Computed values

| crystal | symmetry | case | theory | remark | calculated band gap [eV] | expt. |
|---|---|---|---|---|---|---|
| monoclinic Nb2SrC2 | P2/m, No. 10 | - | PBEsol | - | 0.00 | - |
| hexagonal cadmium sulfide (CdS) | P63/mmc, No. 194 | - | LDA | - | 0.72 | CdS (P63mc): band gap 2.42 eV (bulk) |
| InBAsP | Pmn21 | -1.6% biaxial strain in the (001) plane | PBEsol | - | 0.16 | - |
| trigonal ordered WS0.75Se1.25 | P3m1, No. 156 | under biaxial strain of +2% in the (0001) plane, other dimensions fixed | HSE06@PBE | - | 1.11 | - |
| marcasite-type ruthenium diphosphide | - | ε_biax = -3% in the (100) plane | PBEsol | doubtful: the gap is so narrow that the bands may be crossed or inverted | 0.11 | unstrained RuP2 (Pnnm): optical gap 0.8 eV (298 K) |
| CuCr4AlS8 | F-43m | - | BLYP | doubtful: the gap is so narrow that the bands may be crossed or inverted | 0.11 | - |
| Na2HCl | R-3m | -1% biaxial strain in the (10-10) plane | HSE06@PBE | - | 4.95 | - |
| tetragonal SnNbBa2O6 | P4/mmm, No. 123 | ε_biax = -1.5% in the (001) plane | revPBE | - | 0.00 | - |
| cubic perovskite lanthanum aluminate | - | - | r2SCAN | - | 3.97 | LaAlO3 (perovskite, R-3c): band gap 5.6 eV |
| fluorite-type barium chloride | - | - | GW (G0W0@PBE) | - | 7.87 | - |
| R-niobium pentoxide | - | ε_biax = -1% in the (001) plane | HSE06@PBE | doubtful: the result may owe much to the strain of another method's geometry | 4.48 | unstrained Nb2O5 (amorphous): band gap 3.4 eV |
| tetragonal NbHf2CN2 | I4mm, No. 107 | at the lattice parameters of Hf2ZrCN2 | LDA | - | 0.00 | - |
| ZrTiNi2Si4 | Pm | +4.5% biaxial strain in the (010) plane | rSCAN | - | 0.00 | - |
| rhombohedral FeLiC2O6 | R32, No. 155 | uniaxial [0001] strain of +0.75% | PBE | - | 0.48 | - |
| BaSrZr2O6 | Cmmm | - | HSE06@PBE | - | 5.00 | - |
| monoclinic Sn2ZnGeO4 | Cm, No. 8 | 4 GPa | HSEsol | - | 1.67 | - |
| cubic perovskite lithium barium fluoride | - | - | PBE+D3 | - | 6.68 | band gap 9.8 eV |
| hexagonal AlBN2 | P-6m2, No. 187 | - | rVV10 | - | 2.32 | - |
| monoclinic GeSi2N4 | Cc, No. 9 | uniaxial [010] strain of -0.8% | GFN1-xTB (tight binding) | - | 3.60 | - |
| wurtzite GaSb | P63mc | - | HSE06 | - | 0.47 | GaSb (P63mc): band gap 0.84 eV (nanostructure, monochromated valence EELS onset) |
| hexagonal chromium disilicide | - | under biaxial strain of -2.25% in the (0001) plane, other dimensions fixed | GW (G0W0@PBE) | - | 0.52 | unstrained CrSi2 (P6222): band gap 0.35 eV |
| Ge2CO6 | C2 | on the lattice of Si2CO6 | MS2 | - | 4.41 | - |
| ferroelectric lithium tantalate | - | - | PBE | - | 3.66 | band gap 4.7 eV |
| VSSe | - | free-standing 2D crystal, at the lattice parameters of MoSSe | revPBE | doubtful: so small a gap may close between the k-points | 0.04 | - |